Calculated properties

Crystal & Symmetry & Functional & Calculated energy gap [eV] & measured \\
\hline
ordered In0.5Ga0.5N & #31 & PBE+D3(BJ) & 0.3 & In0.5Ga0.5N (alloy, wurtzite, P63mc): band gap 1.75 eV (film, 295 K, optical absorption) \\